First-principles data

Q: What does MS-B86bl give for trigonal NaInSnF6 (P312)?
A: The mean electron effective mass is 0.73 electron masses.

Task: estimate the PET-MAD-S 1.6 (machine-learned potential) result for tetragonal cadmium diphosphide (CdP2) (I4122).
Answer: mean lattice thermal conductivity at 300 K 5.038 W/(m K), lattice thermal conductivity across the c axis at 300 K 4.128 W/(m K), lattice thermal conductivity along the c axis at 300 K 6.859 W/(m K) and mean lattice thermal conductivity at 300 K with a single isotope of each element 5.132 W/(m K)
In experiments on CdP2 (P43212), the thermal conductivity is 15 W/(m K) (single crystal, 300 K).

Task: estimate the rVV10 result for rhombohedral Pb3Cl3I2Br (R3).
Answer: formation energy -1.18 eV per atom

Task: estimate the HSE03+SOC result for orthorhombic ordered Sr0.5Ca0.5HfO3 (Imm2).
Answer: calculated band gap 5.45 eV

Q: What does HSE give for rhombohedral CaNi2Ga (R-3m)?
A: The density of states within about 0.2 eV of the Fermi level is 0.501 states/eV per atom and the mean Fermi velocity is 5.654 10⁵ m/s.

Q: What does r²SCAN give for SiGe (P3m1)?
A: The calculated band gap is 0.69 eV.
Experimentally, Si0.5Ge0.5 (alloy, amorphous) has an optical gap of 1.45 eV (film, hydrogenated a-Si,Ge:H, about 50 at.% Ge, glow discharge, Tauc plot).

Task: estimate the PET-MAD-S 1.6+D3(BJ) (machine-learned potential) result for monoclinic CH5NO2 (Pc) (at 3 GPa) (remark: without LO-TO splitting).
Answer: highest zone-center phonon frequency 3298 cm⁻¹

Task: estimate the PET-OMAD-S (machine-learned potential) result for monoclinic Y3LuSb2Te2 (Cm).
Answer: elastic Debye temperature 202.4 K

Q: What does GGA-PBEsol give for monoclinic Ta2VCN2 (Cm) (on the lattice of Ta2NbCN2) (remark: doubtful)?
A: The Drude plasma energy (mean over directions) is 3.357 eV.

Q: What does EV93 give for rhombohedral NaYIn2Cl6 (R3)?
A: The hole mass (harmonic mean over directions) is 2.400 m_e.

Task: estimate the GGA-PBEsol result for tetrataenite (NiFe).
Answer: volume 10.8 Å³ per atom
Experimentally, NiFe (P4/mmm) has a volume of 11.49 Å³/atom (diffraction).

Q: What does TPSSh give for HgZnCdSe3 (Cc)?
A: The calculated band gap is 0.95 eV.

Q: What does HSE give for tetragonal ordered Cs0.5Rb0.5MgBi (P4mm)?
A: The lowest optical phonon at the zone centre (negative if imaginary) is 48.91 cm⁻¹.

Task: estimate the GGA-PBEsol result for hexagonal HfZrCTe (P-6m2).
Answer: bulk modulus 152 GPa

Q: What does vdW-DF2 give for SrPdZnGa (Cm)?
A: The calculated band gap is 0.00 eV.

Task: estimate the PET-OMAD-S (machine-learned potential) result for rhombohedral ordered In0.8Al0.2P0.2Sb0.8 (R3m) (remark: without LO-TO splitting).
Answer: highest zone-center phonon frequency 310 cm⁻¹